Computed values

GeTe, two-dimensional structure / DFT-PBEsol (remark: doubtful) / electron effective mass: 0.10 m₀
Ge7Si (Amm2) / DFT-PBEsol / atomic volume: 22.6 Å³ per atom
ZrSrO3 (Cmcm) / DFT-PBEsol / crystal density: 5.477 g/cm3 / avg. NN distance rNN: 2.186 Å / a: 8.140 Å / lattice parameter b: 8.238 Å / length of lattice vector c: 8.205 Å / minimum nearest-neighbour distance for Zr: 2.087 Å [expt.: ZrSrO3 (Pnma): density = 5.45 g/cm³]
Mo10Ge3Si3 (Fmm2) / DFT-PBE / a: 4.962 Å / lattice parameter b: 13.81 Å / length of lattice vector c: 13.88 Å / crystal density: 8.807 g/cm3 / avg. NN distance rNN: 2.540 Å / shortest Si nearest-neighbour distance: 2.534 Å
GaBP2 (P3m1), -1% uniaxial strain along [0001] / PET-MAD-S 1.6 (machine-learned potential) (remark: without LO-TO splitting) / ω_max(Γ): 730 cm-1
Al3Co (P-6m2) / DFT-PBEsol / a: 2.800 Å / length of lattice vector c: 8.249 Å / crystal density: 4.149 g/cm3 / avg. NN distance rNN: 2.507 Å
Ag3In3Sn2 (Pmm2) / DFT-r2SCAN / a: 4.506 Å / lattice parameter b: 6.355 Å / length of lattice vector c: 6.519 Å / crystal density: 8.055 g/cm3 / avg. NN distance rNN: 2.904 Å / shortest Ag nearest-neighbour distance: 2.813 Å
Ni2AsSb (P-6m2) / MACE-MPA-0 (machine-learned potential) / Voigt–Reuss–Hill shear modulus: 49.33 GPa / Hill Young's modulus EH: 129.9 GPa / stiffness matrix element C11: 187.7 GPa / stiffness matrix element C12: 104.6 GPa / stiffness matrix element C13: 73.93 GPa / stiffness matrix element C33: 183.9 GPa
In6PAs3Sb2 (Pmm2) / PBEsol+D3 / atomic volume: 29.6 Å³ per atom
Ru3Ni2 (Immm) / WC / electronic density of states near the Fermi level (within about 0.2 eV): 1.403 states/eV per atom
GeSb2S2Te2 (R3m), at 2 GPa / rev-vdW-DF2 / calculated Eg: 0.00 eV
TiZrHf2N4 (Cm), -3% biaxial strain in the (010) plane / DFT-PBEsol / atomic volume: 10.6 Å³ per atom
Sr2SbF (P4/mmm) / SevenNet-0 (machine-learned potential) / Voigt–Reuss–Hill shear modulus: 16.29 GPa / Hill Young's modulus EH: 42.29 GPa / stiffness matrix element C11: 58.05 GPa / stiffness matrix element C12: 29.90 GPa / stiffness matrix element C13: 19.36 GPa / stiffness matrix element C33: 60.74 GPa
OsNbO4 (Cmmm), +2% uniaxial strain along [100], other dimensions held / DFT-r2SCAN / electronic density of states near the Fermi level (within about 0.2 eV): 0.507 states/eV per atom / strain-induced change in total energy: 7.941 meV atom⁻¹ / tension-positive uniaxial stress: 11.05 GPa
WZnO4 (F-43m) / DFT-PBE / atomic volume: 26.4 Å³ per atom [expt.: WZnO4 (P2/c): volume = 11.07 Å³/atom (293 K, diffraction)]
AlSc3N4 (Pm), -3% biaxial strain in the (010) plane, other dimensions held / DFT-PBE / avg. NN distance rNN: 2.017 Å / shortest Sc nearest-neighbour distance: 2.021 Å / distance from Sc to its farthest first-shell neighbor: 2.206 Å